Calculated properties

compound, symmetry, case, theory, result, experimental value
KBr, Pm-3m, at 2 GPa, PBEsol, lattice parameter a 3.820 angstrom; calculated density 3.546 g/cm³; mean distance to the closest neighbouring atom 3.308 angstrom; shortest center-to-vertex distance in the K coordination polyhedron 3.308 angstrom; maximum first-shell bond length around potassium 3.308 angstrom; relative change in volume ΔV/V_0 -8.363 %, "KBr (NaCl type, Fm-3m) at ambient pressure: density = 2.75 g/cm³ (293 K, X-ray)"
monoclinic Sn2In2Au, "C2/c, no. 15", +1.2% axial strain in the [001] direction, PBE, lattice parameter a 6.704 angstrom; b lattice parameter 11.79 angstrom; c lattice constant 6.612 angstrom; calculated density 8.448 g/cm³; mean distance to the closest neighbouring atom 2.893 angstrom; shortest center-to-vertex distance in the Sn coordination polyhedron 2.871 angstrom, -
monoclinic Mo5ZrN6, "C2/m, no. 12", "(010) biaxial strain, ε = +1%", PBEsol, lattice parameter a 15.02 angstrom; b lattice parameter 2.858 angstrom; c lattice constant 5.748 angstrom; calculated density 8.820 g/cm³; mean distance to the closest neighbouring atom 2.159 angstrom; shortest center-to-vertex distance in the Zr coordination polyhedron 2.242 angstrom, -
Rb3Co2NiF9, R-3m, -, PBE+U, lattice parameter a 6.065 angstrom; c lattice constant 22.55 angstrom, -
monoclinic Al3B5N4P4, "Cm, no. 8", -, PBE, lattice parameter a 12.62 angstrom; b lattice parameter 2.825 angstrom; c lattice constant 11.21 angstrom; calculated density 2.711 g/cm³; mean distance to the closest neighbouring atom 1.719 angstrom; β angle of the conventional unit cell 105.2 degrees, -
cubic cesium lead fluoride, "Pm-3m, no. 221", -, PBE, lattice parameter a 4.900 angstrom; calculated density 5.604 g/cm³; mean distance to the closest neighbouring atom 2.653 angstrom; shortest center-to-vertex distance in the Cs coordination polyhedron 3.465 angstrom; maximum first-shell bond length around cesium 3.465 angstrom, "a = 4.803 Å (298 K, neutron powder diffraction), density = 6 g/cm³"
wurtzite aluminum nitride, -, pressure: 9 GPa, PBE, lattice parameter a 3.090 angstrom; c lattice constant 4.944 angstrom; calculated density 3.329 g/cm³; mean distance to the closest neighbouring atom 1.877 angstrom; shortest center-to-vertex distance in the Al coordination polyhedron 1.877 angstrom; maximum first-shell bond length around aluminum 1.889 angstrom, "AlN (point group 6mm, P63mc) at ambient pressure: density = 3.26 g/cm³; AlN (wurtzite, P63mc) at ambient pressure: a = 3.112, c = 4.981 Å"
rhombohedral ordered SnS1.5Te0.5, "R-3m, no. 166", -, PBEsol, lattice parameter a 7.725 angstrom; c lattice constant 17.75 angstrom; calculated density 5.009 g/cm³; mean distance to the closest neighbouring atom 2.639 angstrom, -
Hf2Ag, I4/mmm, -, PBEsol, lattice parameter a 3.174 angstrom; c lattice constant 11.81 angstrom; calculated density 12.97 g/cm³; mean distance to the closest neighbouring atom 2.969 angstrom, -
monoclinic ordered W0.25Mo0.75, "C2/m, no. 12", -, r²SCAN, lattice parameter a 9.487 angstrom; b lattice parameter 4.463 angstrom; c lattice constant 6.320 angstrom; calculated density 12.42 g/cm³; mean distance to the closest neighbouring atom 2.733 angstrom; β angle of the conventional unit cell 109.5 degrees, -
orthorhombic ordered Sn0.25Si0.75C, "Amm2, no. 38", +4.5% axial strain in the [001] direction, PBE, lattice parameter a 3.185 angstrom; b lattice parameter 6.385 angstrom; c lattice constant 9.543 angstrom; calculated density 4.295 g/cm³; mean distance to the closest neighbouring atom 1.939 angstrom; shortest center-to-vertex distance in the Si coordination polyhedron 1.864 angstrom, -
tetragonal SnPbSeTe, "P4/mmm, no. 123", -1% axial strain in the [110] direction, PBEsol, lattice parameter a 4.385 angstrom; c lattice constant 6.203 angstrom; calculated density 7.415 g/cm³; mean distance to the closest neighbouring atom 3.084 angstrom; shortest center-to-vertex distance in the Pb coordination polyhedron 3.084 angstrom; maximum first-shell bond length around lead 3.117 angstrom, -